Benchmark for SrFCl (P4/nmm)

Volume. Calculations give 18.39 Å³/atom with DFT-LDA, 20.44 Å³/atom with SevenNet-l3i5 (machine-learned potential), 20.25 Å³/atom with revPBE+D3(BJ) and 20.38 Å³/atom with DFT (PBE). Experiment gives 19.74 Å³/atom (diffraction).

C33. Calculations give 65.47 GPa with SevenNet-l3i5 (machine-learned potential), 92.81 GPa with DFT-LDA and 73.33 GPa with revPBE+D3(BJ). Measurements give 76.8 GPa (ultrasonic and Brillouin scattering).

Bulk modulus. Calculations give 47.16 GPa with revPBE+D3(BJ), 64.4 GPa with DFT-LDA and 47.69 GPa with SevenNet-l3i5 (machine-learned potential). In the lab it is 61 GPa and 53.7 GPa.